compound; space group; system; lab value; method; remark; result
trigonal CdSTe5Zn5; P3m1; -; -; PBEsol; doubtful: the gap is so narrow that the bands may be inverted; hole eff. mass (directional harmonic avg.) 0.233 m_0
Mo6SbTe8; R-3; -; -; PET-OMAD-S (machine-learned potential); -; "elastic stiffness c44 27.30 GPa; Poisson's ratio νH in the Hill approximation 0.339; polycrystalline longitudinal elastic wave velocity vl 3.198 km/s; polycrystalline shear wave velocity 1.577 km/s; Debye characteristic temperature from elastic data 182.3 K"
monoclinic Ta-V-Mn compound Ta2VMn; P2/m; +1% equibiaxial strain in (001); -; MACE-MPA-0 (machine-learned potential); -; "total energy per atom referenced to zero strain 2.903 meV/atom; avg. in-plane stress (+ = tension) 2.997 GPa"
hexagonal BN; P-6m2; +2% equibiaxial strain in (0001); unstrained BN (P-6m2): optical gap = 6.04 eV (deep-UV cryogenic micro-photoluminescence of the exciton); GW (G0W0@PBE); -; theoretical Eg 5.81 eV
trigonal magnesium cadmium zinc sulfide (MgCdZnS3); P3m1; +1.2% equibiaxial strain in (0001); -; PBE; -; "a 4.066 Å; c-axis lattice parameter 19.62 Å; density ρ 3.527 g/cm3; average nearest-neighbor distance ⟨dNN⟩ 2.437 Å; shortest Zn–neighbor distance in the first coordination shell 2.354 Å; longest center-to-vertex distance in the Zn coordination polyhedron 2.452 Å"
rhombohedral gadolinium gallium oxide (GdGaO3); R3c; -; -; MACE-MPA-0 (machine-learned potential); -; bulk modulus 121 GPa
monoclinic AlBIn2N6Sc2; Cm; -; -; PBE; -; V/N 12.4 Å3/atom
monoclinic Ge2Ni3PdSi2; Pm; -; -; AM05; doubtful: it includes the strain energy of another functional's geometry; E_form -0.44 eV/atom